DFT results

Ca4PbBi2O2 (Pmm2) / LAK / electron effective mass m*: 0.23 m0
Cu3SbS4 (P-43m), P-43m order / HSE / theoretical E_gap: 0.0 eV; vs observed: Cu3SbS4 (famatinite, I-42m): band gap = 0.74 eV (298 K)
InBiCu2Se4 (No. 121) / vdW-DF3-opt2 / mean atomic volume: 26 Å³/atom
tetragonal zirconium oxide, applied [100]–[001] shear of +0.75% / HSE / average nearest-neighbor distance ⟨dNN⟩: 2.072 Å / distance from zirconium to the closest atom in its first coordination shell: 2.071 Å / largest Zr–ligand distance in the first coordination shell: 2.074 Å
Ag3Sr (No. 62) / r²SCAN / volumetric mass density: 7.255 g cm⁻³ / average nearest-neighbor distance ⟨dNN⟩: 2.865 Å / a: 8.219 Å / cell parameter along the b axis: 7.781 Å / cell parameter along the c axis: 5.888 Å / shortest distance between silver and a neighbouring atom: 2.778 Å
Sn2CuPd9 (No. 123) / SevenNet-0 (machine-learned potential) / mean atomic volume: 16 Å³/atom
Ti2MnCdC (I4/mmm), on the lattice of Sc2MnCdC / r²SCAN / N(E) within ~0.4 eV of EF: 0.847 states/eV per atom / spin polarization P close to the Fermi level: 14.01 % / maximum atom-resolved spin moment: 3.345 μ_B
ZnCd2Mg2S5 (No. 160) / SCAN+rVV10 / theoretical E_gap: 1.4 eV
ZnCdMg2S4 (No. 8), at 1.5 GPa / GGA-PBEsol / mh* (harmonic average over directions): 0.481 m0
Ga2ZrHf (No. 5), (100) in-plane biaxial strain of -4.5% / r²SCAN (remark: doubtful) / largest Hf–ligand distance in the first coordination shell: 3.014 Å
BiIn5Pd2Ni2 (No. 156) / r²SCAN / mean atomic volume: 20 Å³/atom
hexagonal close-packed metallic lithium / HSE / c13: 4.38 GPa / c33: 30.44 GPa / c44: 3.64 GPa / polycrystalline Poisson's ratio ν (Hill average): 0.315 / longitudinal acoustic velocity (polycrystalline average): 6.115 km s⁻¹ / shear sound speed (polycrystalline): 3.178 km s⁻¹; vs observed: Li (Im-3m): transverse speed of sound = 2820 m/s, or 2.82 km/s (at 12 MHz); Li (bcc, Im-3m): Poisson's ratio = 0.36; Li (phase not stated): longitudinal speed of sound = 6030 m/s, or 6.03 km/s (83 K)
TiLuNO2 (No. 74) / HSE / absorption edge at α = 10 μm⁻¹: 2.588 eV / 589 nm reflectivity: 25.80 % / real part of the complex refractive index at 589 nm: 3.051 / extinction coefficient at 589 nm: 0.189 / real part of the complex refractive index at 193 nm: 2.644 / extinction coefficient at 193 nm: 1.129
FeHf5 (No. 12) / GGA-PBEsol / volumetric mass density: 13.61 g cm⁻³ / average nearest-neighbor distance ⟨dNN⟩: 2.732 Å / a: 10.57 Å / cell parameter along the b axis: 3.199 Å / cell parameter along the c axis: 7.285 Å / conventional unit-cell parameter β: 109.9 °
C14H14N4O6 (P-1), at 3 GPa / rVV10 / mean atomic volume: 8 Å³/atom; vs observed: C14H14N4O6 (P-1) at ambient pressure: volume = 9.58 Å³/atom (150 K, diffraction)
nickel germanide (NiGe) (No. 12) / r²SCAN / E_form: -0.1 eV atom⁻¹